First-principles data

cesium potassium chromium arsenide CsKCr₄As₄ (C2/m), pressurized to 4 GPa by LDA => electronic DOS in a window of about ±0.2 eV centered on the Fermi energy 0.308 states/eV per atom
layered perovskite Sr2RuO4 (I4/mmm) by PBE => magnetic moment 0.05 μB per atom
Ba2CuWO6 (I4/mmm) by RPBE => calculated E_gap 0.00 eV
layered hexagonal AlN (P6₃/mmc) by PBEsol => atomic volume 9.8 A^3/atom [expt.: AlN (P63mc): volume = 10.43 Å³/atom (diffraction)]
strontium indium arsenide SrIn₂As₂ (P6₃/mmc), -3.6% [11-20] uniaxial strain by MACE-MPA-0 (machine-learned potential) (remark: without LO-TO splitting) => highest Γ-point phonon frequency 190 1/cm
gallium aluminum arsenide GaAlAs₂ (P3m1) by r2SCAN+D4 => elastic Debye temperature θ_D 369.4 K
Pt₂NiCuAl₅ intermetallic (P3m1), pressurized to 3 GPa by PBEsol => atomic volume 15.8 A^3/atom
MoNbAg₂Al₄ intermetallic (Pmm2), ε_biax = -0.8% in the (100) plane by PET-MAD-S 1.6 (machine-learned potential) => atomic volume 15.9 A^3/atom